Calculated properties

chromium germanium telluride (CrGeTe3) in R-3, no. 148; r2SCAN+rVV10 (remark: without LO-TO splitting); highest-frequency Γ mode without LO–TO splitting: 294 cm^-1 [measured: highest zone-centre phonon 297 cm⁻¹ (at 8 K, by Raman spectroscopy, on a single crystal)]
monoclinic gallium(III) selenide; r2SCAN meta-GGA (remark: without LO-TO splitting); highest-frequency Γ mode without LO–TO splitting: 284 cm^-1
yttrium tungsten nitride (YWN3) in C2/c, no. 15; r2SCAN meta-GGA (remark: without LO-TO splitting); highest-frequency Γ mode without LO–TO splitting: 1048 cm^-1
ScV2O6 in Cm; r2SCAN+U (remark: without LO-TO splitting); highest-frequency Γ mode without LO–TO splitting: 896 cm^-1
Ca3Si8P14 in P21/c; r2SCAN meta-GGA (remark: without LO-TO splitting); highest-frequency Γ mode without LO–TO splitting: 524 cm^-1
thallium vanadium oxide (Tl3V5O14) in P31m, no. 157; r2SCAN meta-GGA (remark: without LO-TO splitting); highest-frequency Γ mode without LO–TO splitting: 1008 cm^-1
Cu3AsSe2S2 in Fmm2; r2SCAN meta-GGA (remark: without LO-TO splitting); highest-frequency Γ mode without LO–TO splitting: 313 cm^-1
ZrGe2O6 in C2/c; r2SCAN meta-GGA (remark: without LO-TO splitting); highest-frequency Γ mode without LO–TO splitting: 975 cm^-1
zinc selenite (ZnSeO3) in P21/c, no. 14; r2SCAN meta-GGA (remark: without LO-TO splitting); highest-frequency Γ mode without LO–TO splitting: 841 cm^-1
Ba2Ru7O18 in P-1; r2SCAN meta-GGA (remark: without LO-TO splitting); highest-frequency Γ mode without LO–TO splitting: 757 cm^-1
yttrium copper oxide (YCu2O4) in I41/a, no. 88; r2SCAN meta-GGA (remark: without LO-TO splitting); highest-frequency Γ mode without LO–TO splitting: 652 cm^-1
manganese tantalum oxide (Mn3Ta2O8) in I41/a, no. 88; r2SCAN+U (remark: without LO-TO splitting); highest-frequency Γ mode without LO–TO splitting: 875 cm^-1
MgGe2O5 in P-1, no. 2; r2SCAN meta-GGA (remark: without LO-TO splitting); highest-frequency Γ mode without LO–TO splitting: 858 cm^-1
inverse weberite MnFeF5·2H2O; r2SCAN+U (remark: without LO-TO splitting); highest-frequency Γ mode without LO–TO splitting: 3642 cm^-1
SrMgSn(PO4)2 in P-1, no. 2; r2SCAN meta-GGA (remark: without LO-TO splitting); highest-frequency Γ mode without LO–TO splitting: 1137 cm^-1
Ba4SiAs4 in P-43n, no. 218; r2SCAN+rVV10 (remark: without LO-TO splitting); highest-frequency Γ mode without LO–TO splitting: 349 cm^-1
Sr2WO5 in Pnma; r2SCAN meta-GGA (remark: has imaginary modes; without LO-TO splitting); highest-frequency Γ mode without LO–TO splitting: 871 cm^-1
calcium tin sulfide (Ca2SnS3) in P-3m1, no. 164; r2SCAN meta-GGA (remark: without LO-TO splitting); highest-frequency Γ mode without LO–TO splitting: 302 cm^-1
Ag2CdGeTe2Se2 in C2, no. 5; r2SCAN+rVV10 (remark: without LO-TO splitting); highest-frequency Γ mode without LO–TO splitting: 260 cm^-1
intermetallic BaSrSn in Pnma, no. 62; r2SCAN meta-GGA (remark: without LO-TO splitting); highest-frequency Γ mode without LO–TO splitting: 126 cm^-1
copper magnesium manganese oxide (CuMgMn3O8) in Cm, no. 8; r2SCAN+U (remark: without LO-TO splitting); highest-frequency Γ mode without LO–TO splitting: 690 cm^-1
cubic lithium bismuthide; r2SCAN meta-GGA (remark: without LO-TO splitting); highest-frequency Γ mode without LO–TO splitting: 315 cm^-1
Fe(TeO3)F in P21/c, no. 14; r2SCAN+U (remark: without LO-TO splitting); highest-frequency Γ mode without LO–TO splitting: 775 cm^-1
intermetallic SmCo3Ga2 in P6/mmm, no. 191; r2SCAN meta-GGA (remark: without LO-TO splitting); highest-frequency Γ mode without LO–TO splitting: 286 cm^-1
KUO3I in P21/m; r2SCAN meta-GGA (remark: without LO-TO splitting); highest-frequency Γ mode without LO–TO splitting: 826 cm^-1
Ag2NiGeS4 in P1, no. 1; r2SCAN meta-GGA (remark: without LO-TO splitting); highest-frequency Γ mode without LO–TO splitting: 371 cm^-1
strontium titanium tin oxide (Sr2TiSnO6) in C2/m, no. 12; r2SCAN meta-GGA (remark: without LO-TO splitting); highest-frequency Γ mode without LO–TO splitting: 804 cm^-1
gallium fluoride (GaF2) in C2/c, no. 15; r2SCAN meta-GGA (remark: without LO-TO splitting); highest-frequency Γ mode without LO–TO splitting: 599 cm^-1
Yb(OH)2Cl in Pnma, no. 62; r2SCAN+rVV10 (remark: without LO-TO splitting); highest-frequency Γ mode without LO–TO splitting: 3700 cm^-1
CaMg(AsO4)F in C2/c, no. 15; r2SCAN meta-GGA (remark: without LO-TO splitting); highest-frequency Γ mode without LO–TO splitting: 863 cm^-1
La3YV4O16 in C222; r2SCAN meta-GGA (remark: without LO-TO splitting); highest-frequency Γ mode without LO–TO splitting: 899 cm^-1
scandium fluoride (ScF3) in P6/mmm, no. 191; r2SCAN meta-GGA (remark: without LO-TO splitting); highest-frequency Γ mode without LO–TO splitting: 585 cm^-1 [measured: ScF3 (Pm-3m): highest zone-centre phonon 520 cm⁻¹ (powder, infrared absorption band)]